Computed values

When Sc2GeO4 (space group R-3m) (at 4.5 GPa) is calculated with PET-MAD-S 1.6 (machine-learned potential), the volume per atom is 12 Å^3/atom.
When NbAu2 (space group P6/mmm) (+3% biaxial strain in the (0001) plane, other dimensions held) is calculated with r2SCAN, the average DOS within approximately ±0.2 eV of the Fermi level is 0.307 states/eV per atom, the ΔE vs. the undeformed cell is 41.06 meV atom⁻¹ and the mean in-plane stress σ_∥ (positive = tensile) is 11.87 GPa.
We ran r²SCAN+rVV10 on CrRu2Rh6 (space group C2/m) (remark: doubtful: it includes the strain energy of another functional's geometry) and found that its formation energy from the elements is 0.0 eV atom⁻¹.
When Ti5Pt (space group Cmmm) (+1% uniaxial strain along [010]) is calculated with PBEsol, the average DOS within approximately ±0.2 eV of the Fermi level is 1.285 states/eV per atom, the ΔE vs. the undeformed cell is 0.304 meV atom⁻¹ and the tension-positive uniaxial stress is 1.016 GPa.
We ran r2SCAN on Ag12NiIn3 (space group P4/mmm) (+2.4% uniaxial strain along [001]) and found that its average transverse strain is -0.978 %.
We ran r²SCANh on Ba3GaO4F (space group I4/mcm) and found that its calculated band gap is 5.6 eV.
We ran HSEsol on KGaBr6 (space group P1) (on the lattice of RbGaBr6) and found that its calculated band gap is 3.4 eV.
We ran HLE17 on CdZn5S5Se (space group P3m1) and found that its hole effective mass (harmonic mean over directions) is 0.572 m0.
We ran TASK on BaAlTe2F (space group P4/mmm) (on the lattice of BaScTe2F) and found that its average DOS within approximately ±0.2 eV of the Fermi level is 0.134 states/eV per atom.
When CsRbLa2O4 (space group P-6m2) is calculated with PBEsol, the G_H is 31.92 GPa, the isotropic Young's modulus in the Voigt–Reuss–Hill (VRH) scheme is 83.34 GPa, the elastic constant C11 is 154.6 GPa, the elastic constant C12 is 59.10 GPa and the elastic constant C13 is 32.26 GPa.
We ran PBEsol on VMo2NbSe8 (space group P2/m) and found that its formation energy from the elements is -0.5 eV atom⁻¹.
We ran HSE06 on Ti2InAl (space group P4/mmm) and found that its lowest zone-center optical phonon frequency (negative if imaginary) is 118.9 cm^-1.
When RuWO5 (space group Amm2) (-0.75% biaxial strain in the (100) plane) is calculated with PBEsol, the average DOS within approximately ±0.2 eV of the Fermi level is 0.249 states/eV per atom, the ΔE vs. the undeformed cell is 2.936 meV atom⁻¹ and the mean in-plane stress σ_∥ (positive = tensile) is -4.346 GPa.
When ScRh4In3 (space group R-3m) (+6.75% shear strain between [1-100] and [0001]) is calculated with PBEsol, the ΔE vs. the undeformed cell is 14.13 meV atom⁻¹ and the τ_shear is 4.207 GPa.
We ran PBEsol+DMFT on Co3Pt2Al3 (space group R-3m) (on the lattice of Co3Pt2Ni3) and found that its largest local d moment surviving at long times in the paramagnet is 1.153 Bohr magnetons, its largest instantaneous d-electron local moment is 1.637 Bohr magnetons and its mass enhancement factor is 3.169.
When Zn5HgSe3Te3 (space group P3m1) is calculated with r2SCAN (remark: doubtful: it includes the strain energy of another functional's geometry), the formation energy from the elements is -0.6 eV atom⁻¹.
When ruthenium tetraphosphide (space group C2221) is calculated with BLYP (remark: doubtful), the conduction-band effective mass is 0.43 m0.
We ran HSEsol on Zr3AlN (space group Cmcm) (+1.5% uniaxial strain along [001]) and found that its calculated band gap is 0.0 eV.
When BaRa2In3Si3H3 (space group R3) is calculated with revPBE0, the calculated band gap is 1.7 eV.
When VTiPtSe6 (space group P3m1) is calculated with r²SCAN+rVV10, the average DOS within approximately ±0.2 eV of the Fermi level is 0.371 states/eV per atom, the spin polarization near the Fermi level is 51.80 % and the maximum local spin moment is 1.519 Bohr magnetons.
When TaGa2O4 (space group Imma) is calculated with PBEsol, the formation energy from the elements is -1.8 eV atom⁻¹.
When InAl3N2P2 (space group P3m1) is calculated with LDA (remark: doubtful: it includes the strain energy of another functional's geometry), the formation energy from the elements is -0.5 eV atom⁻¹.
When Ta2W3N5 (space group Amm2) is calculated with r2SCAN, the longest N bond length in the first coordination shell is 2.236 Å.
When Mn2MoN (space group R3m) is calculated with PBEsol+DMFT, the largest local d moment surviving at long times in the paramagnet is 1.266 Bohr magnetons, the largest instantaneous d-electron local moment is 2.374 Bohr magnetons and the mass enhancement factor is 2.136.
We ran HLE16 on GaBr2I (space group C2/m) (at 6 GPa) (remark: doubtful) and found that its hole effective mass (harmonic mean over directions) is 1.764 m0.
We ran PBEsol on CrAl3 (space group I4/mmm) (-1% uniaxial strain along [001]) (remark: not the ground state) and found that its average transverse strain is 0.236 %.
When Ba6SiGeO2 (space group I-42m) (+1.5% uniaxial strain along [110]) is calculated with r2SCAN, the lattice parameter along the a axis is 7.607 Å, the unit-cell edge length c is 10.75 Å, the density is 5.110 g/cc, the average distance from each atom to its closest neighbor is 2.859 Å, the shortest Ge–neighbor distance in the first coordination shell is 3.431 Å and the longest Ge bond length in the first coordination shell is 3.803 Å.
When Zn3S2Se (space group P-4m2) is calculated with PBEsol, the hole effective mass (harmonic mean over directions) is 0.349 m0.
We ran r²SCAN+D3(BJ) on Zr4Se5S3 (space group Pm) and found that its bulk modulus B is 34 GPa.
When C3H5AuClN (space group P21/m) is calculated with r²SCANh, the calculated band gap is 4.5 eV.
When CH2ClI (Pna21) is measured, a = 7.967, b = 4.87, c = 21.351 Å (180 K, diffraction, on the paper's own axes). We ran r²SCAN+D3(BJ) on CH2ClI (space group Pna21) and found that its lattice parameter along the a axis is 8.005 Å, its b-axis length is 4.654 Å, its unit-cell edge length c is 21.27 Å, its density is 2.956 g/cc, its average distance from each atom to its closest neighbor is 1.435 Å and its shortest Cl–neighbor distance in the first coordination shell is 1.767 Å.
When InSnAs (space group I4mm) is calculated with PBEsol, the volume per atom is 24 Å^3/atom.